DFT results

Fe5GaSn2 [#139]; PBEsol+DMFT; largest lasting moment of a d shell in the paramagnet 2.366 μB; largest instantaneous moment of a d shell 2.615 μB
In2Fe2SbTe3 [#44]; GGA-PBEsol; volume 24 Å³ per atom
VCu [#221]; r²SCAN (remark: doubtful: the cell is unstable against strain in DFT); bulk modulus 186 GPa
ZnTi2Te4 [#12]; vdW-DF-C09; density of states within about 0.2 eV of the Fermi level 0.796 states/eV per atom
CoPd3Ni [#8]; GGA-PBEsol; volume 13 Å³ per atom
Pd3Au2Ga2 [C2/m], -2% uniaxial strain along [001]; HSE12s; calculated band gap 0.0 eV
Pt4CuAl3 [#10]; r²SCAN; formation energy -0.9 eV per atom
VSn2PtS8 [P2/m]; rev-vdW-DF2; volume 21 Å³ per atom
Ti2Pd3NiGe3 [Amm2], -0.75% biaxial strain in the (001) plane; optB88-vdW; density of states within about 0.2 eV of the Fermi level 0.936 states/eV per atom
In3Ga2AsSb4 [R3m]; PET-OMAD-S (machine-learned potential); bulk modulus 45 GPa
Ba2CaCu2Tl2O8 [I4/mmm], at 16 GPa; PET-MAD-S 1.6 (machine-learned potential); volume 13 Å³ per atom; vs measured: Ba2CaCu2Tl2O8 (I4/mmm) at ambient pressure: volume 14.52 Å³/atom (diffraction)
Mo6IrRh [Pm-3]; HISS+SOC; volume 15 Å³ per atom
WTi2Si2C5 [#160], at 10 GPa; r²SCAN; calculated band gap 0.0 eV
Ag3PSe4 [Pmn21], +1.6% biaxial strain in the (100) plane; r²SCAN; electron effective mass 0.18 electron masses
InSiO3 [P-31m], -2% uniaxial strain along [1-100]; r²SCAN; electron effective mass 0.35 electron masses
ordered Hf0.8Zr0.2Ir [#123]; PET-OMat-S (machine-learned potential); shear modulus (Hill average) 45.91 GPa; Young's modulus (Hill average) 127.7 GPa; elastic constant C11 234.2 GPa; elastic constant C12 152.3 GPa; elastic constant C13 185.7 GPa; elastic constant C33 259.1 GPa